Simulation summary

Within PBEsol, ScLa2 [I4/mmm] is found to have a cell volume per atom of 31 Å³/atom.

IrAl5 [I4/mcm] was studied in PBEsol, where its cell volume per atom equals 16 Å³/atom.

Within HISS, Zr2AgGa [P4/mmm] is found to have a cell volume per atom of 19 Å³/atom.

Within HSE06+D3, HfPtSSe3 [P3m1] (+3% biaxial strain in the (0001) plane) is found to have a cell volume per atom of 24 Å³/atom.

FeNi4 [Immm] (+3% biaxial strain in the (100) plane) was studied in EAM (force field), where its cell volume per atom equals 11 Å³/atom.

InTaSe4 [P2/c] was studied in vdW-DF3-opt1, where its cell volume per atom equals 24 Å³/atom.

bronze-phase TiO2 was studied in LDA, where its cell volume per atom equals 12 Å³/atom. Experimentally, TiO2 (P42/mnm) has a volume of 10.41 Å³/atom (diffraction).

Within vdW-DF3-opt2, Ta2CTe2 [R-3m] is found to have a cell volume per atom of 20 Å³/atom.